Computed values

Q: What does hybrid DFT (HSE06) give for η-AuSn4 (Ccce)?
A: The cell volume per atom is 25.4 Å³ per atom.
Experiment gives AuSn4 (Aea2) a volume of 24.84 Å³/atom (diffraction).

Q: What does DFT (r2SCAN) give for tetragonal Lu1 Ni2 Si2 (I4/mmm, No. 139) (uniaxial [100] strain of +1%)?
A: The cell volume per atom is 14.3 Å³ per atom.

Q: What does MS-PBEl give for hexagonal Al1 B4 Ta1 (P6/mmm, No. 191)?
A: The cell volume per atom is 8.9 Å³ per atom.

Task: estimate the PET-OMat-S+D3(BJ) (machine-learned potential) result for tetragonal Ba2 Br2 Mg1 S2 (I4/mmm, No. 139).
Answer: cell volume per atom 28.9 Å³ per atom

Task: estimate the hybrid DFT (HSE06) result for Cs3ClBr2 (P-3m1).
Answer: cell volume per atom 47.6 Å³ per atom

Task: estimate the DFT (r2SCAN) result for orthorhombic Mg3 S2 Se1 (Immm, No. 71).
Answer: cell volume per atom 18.6 Å³ per atom

Q: What does DFT (LDA) give for hexagonal Au1 Ge1 Sc1 (P6_3mc, No. 186)?
A: The cell volume per atom is 17.8 Å³ per atom.
Experimentally, it has a volume of 18.34 Å³/atom (diffraction).

Q: What does MACE-MPA-0 (machine-learned potential) give for monoclinic Ag1 Ca1 Se4 Sr1 Y1 (P2/m, No. 10)?
A: The cell volume per atom is 26.8 Å³ per atom.

Q: What does r2SCAN+rVV10 give for tetragonal Mo1 N1 Nb1 (P4/nmm, No. 129) (biaxially strained by +2% in the (001) plane)?
A: The cell volume per atom is 12.7 Å³ per atom.

Q: What does DFT (r2SCAN) give for orthorhombic Au1 Pd1 (Pmmn, No. 59)?
A: The cell volume per atom is 16.2 Å³ per atom.

Q: What does PET-OMat-S (machine-learned potential) give for orthorhombic Ba1 P2 Sr1 Zn1 (Cmc2_1, No. 36)?
A: The cell volume per atom is 27.5 Å³ per atom.

Q: What does hybrid DFT (HSE06) give for Cd2Pd3Si (R-3m)?
A: The cell volume per atom is 16.5 Å³ per atom.

Q: What does DFT (r2SCAN) give for cubic Li1 Ru1 Sb1 Ti1 (F-43m, No. 216)?
A: The cell volume per atom is 15.2 Å³ per atom.

Task: estimate the hybrid DFT (HSE06) result for cubic Au1 Pt1 (Pm-3m, No. 221).
Answer: cell volume per atom 16.3 Å³ per atom

Q: What does DFT (r2SCAN) give for tetragonal In1 Sc2 Zn1 (P4/mmm, No. 123)?
A: The cell volume per atom is 20.3 Å³ per atom.

Q: What does hybrid DFT (HSE06) give for tetragonal Al1 Cu2 Mg8 Zn1 (P422, No. 89) (uniaxial [001] strain of -0.5%)?
A: The cell volume per atom is 19.3 Å³ per atom.